Computed values

| Compound | Symmetry | System | Method | Result | lab value |
|---|---|---|---|---|---|
| AlBAsSb | R3m | - | DFT-PBE | a 3.883 Å; unit-cell parameter c 19.46 Å | - |
| Hf3NbN4 | Pm-3m | - | DFT-r2SCAN | a 4.488 Å | - |
| Cl6 K2 W1 | Fm3̄m, #225 | - | DFT-PBE | a 9.991 Å | a = 9.88 Å (K2PtCl6 type) |
| Cu1 O6 Pb2 Te1 | I4/m, #87 | phosphorus atom occupying an oxygen lattice site (PO) (1-fold site), substituted fraction x = 1/30 | DFT-r2SCAN | a 5.504 Å; unit-cell parameter c 8.945 Å; average nearest-neighbor distance at the doped site 2.317 Å; change in average atomic volume 4.615 % | - |
| Sc7AlN8 | C2/m | O substituting for N (site 2 of 4), 1 in 16 | DFT-PBEsol | a 13.69 Å; unit-cell edge length b 3.116 Å; unit-cell parameter c 10.35 Å; average distance from the impurity site to the 6 nearest atoms 2.251 Å; change in average atomic volume -0.322 % | - |
| Ga1 Ge1 Sb1 Te4 | R3m, #160 | - | rVV10 | a 4.186 Å; unit-cell parameter c 41.65 Å; mass density 6.104 g/cm^3; ⟨dNN⟩ 2.924 Å; average spacing between adjacent layers 13.88 Å | - |
| Au1 Na1 Se1 | P6₃/mmc, #194 | - | DFT-PBEsol | a 4.387 Å; unit-cell parameter c 8.137 Å; mass density 7.319 g/cm^3; ⟨dNN⟩ 2.772 Å; closest atom–atom distance 2.533 Å | - |
| Se1 Te1 Zn2 | P3m1, #156 | - | DFT-PBEsol | a 4.135 Å; unit-cell parameter c 6.796 Å; mass density 5.566 g/cm^3; ⟨dNN⟩ 2.492 Å; closest atom–atom distance 2.442 Å | - |
| Pd1 S1 Se1 | Pca2₁, #29 | - | DFT-PBEsol | a 5.719 Å; unit-cell edge length b 5.633 Å; unit-cell parameter c 7.337 Å; mass density 6.111 g/cm^3; ⟨dNN⟩ 2.277 Å; closest atom–atom distance 2.252 Å | - |
| Ca1 Hg1 | Cmmm, #65 | gallium atom occupying a mercury lattice site (GaHg), (110)-oriented, in-plane biaxial strain of +1%, 1 of 16 sites doped | DFT-PBEsol | a 5.213 Å; unit-cell edge length b 5.312 Å; unit-cell parameter c 3.756 Å; average distance from the impurity site to the 8 nearest atoms 3.211 Å; change in average atomic volume -0.278 % | - |
| Cu2InAlO4 | R-3m | - | DFT-PBEsol | a 3.061 Å; unit-cell parameter c 34.56 Å; mass density 5.913 g/cm^3; ⟨dNN⟩ 1.891 Å; closest atom–atom distance 1.834 Å | - |
| B4 Nb1 Ti1 | P6/mmm, #191 | - | DFT-r2SCAN | a 3.065 Å; unit-cell parameter c 6.543 Å | - |
| shandite Ni₃Sn₂S₂ | - | - | DFT-PBE | a 5.555 Å; unit-cell parameter c 13.22 Å | a = 5.465, c = 13.196 Å (powder X-ray diffraction) |
| Ge1 Sb2 Se2 Te2 | R3m, #160 | - | rev-vdW-DF2 | a 4.161 Å; unit-cell parameter c 39.90 Å; mass density 6.073 g/cm^3; ⟨dNN⟩ 2.878 Å; average spacing between adjacent layers 13.30 Å | - |
| BiAs | - | (100) film, about 11 Å thick | DFT-PBEsol | a 4.170 Å; unit-cell edge length b 7.270 Å; ⟨dNN⟩ 2.705 Å; distance between the outermost atomic planes 8.935 Å | - |
| Mo1 S8 W3 | P6̄m2, #187 | - | PBE+D3(BJ) | a 3.152 Å; unit-cell parameter c 24.22 Å | - |